Calculated properties

Formula & Symmetry & Case & Theory & Remark & Ionisation energy [eV] & experiment \\
\hline
Rb2Se3 & Cmc21 & (110) surface, 6.2 Å film & DFT (PBEsol) & - & 3.96 & - \\
InAlN2 & Pmn21 & (100) surface, 8.2 Å film & DFT-LDA & - & 5.72 & - \\
Ga2PSb & R3m & (11-20) surface plane, 4.1 Å film & DFT (PBE) & - & 5.19 & - \\
Si2GeSn & R3m & (11-20) surface plane, 8.2 Å film, hydrogen-capped & DFT (PBE) & - & 4.64 & - \\
InAlSeTe & P3m1 & nanosheet, 1 layer & DFT (r2SCAN) & doubtful & 6.40 & - \\
orthorhombic LaScO3 & Pnma & (001) surface, 5.7 Å film & DFT (PBE) & - & 5.31 & - \\
Ga2TeSe & R3m & nanosheet, 1 layer & PBE+D3(BJ) & doubtful & 5.08 & - \\
SiCO4 & C222_1 & (110) surface plane, 13.5 Å film & PBE+D3 & - & 8.66 & - \\
GST-225 & Cm & (010) surface plane, 12.2 Å film & DFT (PBEsol) & - & 4.51 & - \\
SnSi2 & I4_1/amd & (101) surface plane, 4.0 Å film, hydrogen-capped & AM05 & - & 4.57 & - \\
wurtzite CdSe & P63mc & (11-20) surface, 8.6 Å film & DFT (PBE) & - & 5.81 & CdSe (P63mc): ionisation energy 6.65 eV \\
Na4TlCl4Br & R-3m & (11-20) surface plane, 8.1 Å film & DFT (PBEsol) & - & 5.82 & - \\
2H-WSSe & P6_3mc & nanosheet, 3 layers & DFT-LDA & doubtful & 4.00 & - \\
Sc2Ge2S5 & P-3m1 & nanosheet, 2 layers & DFT-LDA & - & 6.28 & - \\
hafnium titanate & I-4m2 & (100) surface plane, 3.9 Å film & HSEsol & - & 8.34 & - \\
argutite (germanium oxide) & - & (001) surface plane, 4.3 Å film & PBEsol+D3(BJ) & - & 6.87 & - \\
YScN2 & P4/mmm & (110) surface plane, 7.1 Å film & r²SCAN+rVV10 & - & 3.36 & - \\
CaCd2C3N6 & C2/m & (010) surface plane, 16.0 Å film & DFT (r2SCAN) & - & 5.40 & - \\
zinc telluride & P6_422 & (10-10) surface plane, 13.5 Å film & DFT (PBE) & - & 4.91 & ZnTe (F-43m): ionisation energy 5.79 eV \\
2H ε-gallium(II) selenide & - & nanosheet, 3 layers & MS2 & - & 5.51 & GaSe (P-6m2): ionisation energy 5.4 eV (ultraviolet photoemission in ultrahigh vacuum) \\
WMoS3O & - & sheet & DFT (PBEsol) & doubtful & 5.86 & - \\
In3Al2P3As2 & R3m & (11-20) surface plane, 8.2 Å film & DFT (PBEsol) & - & 5.33 & - \\
SiGe & R-3m & (10-10) surface plane, 6.9 Å film, hydrogen-capped & DFT (PBE) & - & 4.86 & - \\
Pt4SeS7 & P3m1 & nanosheet, 2 layers & r²SCAN+D3(BJ) & doubtful & 6.05 & - \\